Calculated properties

With HSE06 hybrid DFT, we obtain for NaCdCl$_{3}$ [R$\bar{3}$, rhombohedral] (at the lattice parameters of NaCdBr$_{3}$) a calculated direct gap E$_{g}$,dir of 4.883 eV. With DFT (PBEsol), we obtain for Mg2YSbO6 [R3] (+3.6% shear strain between [0001] and [1-100]) (remark: doubtful) a harmonic mean of the directional hole effective masses of 3.404 mₑ. Calculations on LiCrTe$_{2}$ [P$\bar{3}$m1, trigonal] (↑↑ spin arrangement) with DFT (PBEsol) yield a calculated energy band gap of 0.0 eV. With PET-MAD-S 1.6 (machine-learned potential), we obtain for MgGa$_{2}$HfN$_{4}$ [P2/m, monoclinic] a Hill shear modulus of 121.3 GPa, an E$_{VRH}$ of 307.5 GPa, a Poisson's ratio from the Hill-averaged bulk and shear moduli of 0.267, a longitudinal acoustic velocity (polycrystalline average) of 6.859 km/s, a transverse sound velocity v$_{t}$ of the polycrystalline aggregate of 3.868 km/s and a Debye temperature from elastic constants of 590.9 K. With HSE06 hybrid DFT, we obtain for BaNiCu2 [R3m] (-2% biaxial strain in the (0001) plane) a calculated energy band gap of 0.0 eV. Calculations on W$_{3}$As$_{4}$ [I4/mmm, tetragonal] with HSE06 hybrid DFT yield a cell volume per atom of 16 Å³/atom. Calculations on Li$_{2}$CrBr$_{4}$ [C2/m, monoclinic] (at the lattice parameters of Li$_{2}$CrCl$_{4}$) with PBEsol+DMFT yield a calculated energy band gap of 1.6 eV. With r2SCAN+D3(BJ), we obtain for C$_{8}$H$_{16}$N$_{2}$O$_{8}$S$_{2}$ [P$\bar{1}$, triclinic] (remark: doubtful) an electron band mass of 3.97 mₑ. With r2SCAN meta-GGA, we obtain for hexagonal-diamond Ge [P63/mmc] a calculated density of 5.286 g cm⁻³, an avg. NN distance r$_{NN}$ of 2.452 Å, an a-axis lattice constant of 3.995 Å, a cell length c of 6.601 Å and an average distance from the Ge site to its 4 nearest neighbors of 2.456 Å. Experimentally, Ge (P63/mmc) has a = 3.986, c = 6.577 Å (nanostructure, synchrotron X-ray diffraction). Experimentally, Ge (diamond, Fd-3m) has a density of 5.35 g/cm³ (293 K). With r2SCAN meta-GGA, we obtain for SnGe$_{3}$O$_{8}$ [C2/m, monoclinic] (ε = +2% along [100], all other strain components zero) an electron band mass of 0.23 mₑ. With r2SCAN meta-GGA, we obtain for BaMg$_{2}$Si$_{2}$O$_{7}$ [C2/c, monoclinic] (+1.5% (001) biaxial strain) a total energy per atom referenced to zero strain of 1.549 meV atom⁻¹ and a ⟨σ$_{∥}$⟩ (tension positive) of 1.193 GPa. With RS-DDH, we obtain for CsPH [P1, triclinic] a calculated energy band gap of 3.7 eV.